Computed values

Ta8Nb2C5 in P-1, Ti substitutional on Ta (site 1 of 4), sublattice concentration 1/16 | HSE06 | substitutional energy: -0.17 eV
Sr2Au3Ga6 in P31m, neutral Sr vacancy, 33-atom cell, from the pure elements | OFR2 (remark: doubtful: it includes the strain energy of another functional's geometry) | energy of formation: 3.20 eV
CaNi2SiAs in I4mm | r2SCAN-L (remark: doubtful: it includes the strain energy of another functional's geometry) | ΔE_f: -0.67 eV/atom
CuBr2 in C2/m, sheet, 1 layer | rev-vdW-DF2 | calculated energy gap: 0.00 eV
Mo2RuNi in P4/mmm | PBEsol | DOS within ~0.4 eV of E_F: 0.692 states/eV per atom
MnSnSe4 in P2/m, sheet, 2 layers | TASK | total magnetic moment per atom: 0.50 μB per atom
SnSiC2 in R3m, Al substitutional on Sn, sublattice concentration 1/7 | PBEsol+D3(BJ) | DOS within ~0.4 eV of E_F: 0.120 states/eV per atom
Sn3Ge2Si7 in P3m1, Al substituting for Si (site 7 of 7), 1 in 21 | PBEsol | substitutional energy: 0.54 eV
RbLiHgF6 in P312, neutral Li self-interstitial, 27 atoms per supercell | PBEsol | DOS within ~0.4 eV of E_F: 0.501 states/eV per atom
BaZnGe in P63/mmc, (11-20) surface plane, 4.4 Å slab | PBEsol | E_vac − E_CBM: 2.47 eV
Fe2Co2Ge, film with its surfaces parallel to the (0001) planes, roughly 12 angstroms thick, using the ordered phase's crystallographic axes, outermost iron atoms replaced by ruthenium | GAM | total magnetic moment per atom: 1.66 μB per atom
Zr3Ir2PdAl3 in P-62m, (10-10) surface, 6.2 Å film | MACE-MPA-0 (machine-learned potential) | surface energy γ: 1.89 J m⁻²
Rb4In4PoTe3 in Cm | PET-MAD-S 1.6 (machine-learned potential) | ΔE_f: -0.83 eV/atom
IrF3 in R-3c | r2SCAN | volume per atom: 12.1 Å3/atom [experiment: volume = 12.13 Å³/atom (diffraction)]
SrTiIr in P4/nmm, (100) surface, 6.4 Å film | LDA | E_vac − E_F: 2.51 eV
LaAgAl4Ge2 in R-3m, (10-10) surface plane, 4.9 Å slab | HISS | E_vac − E_F: 4.55 eV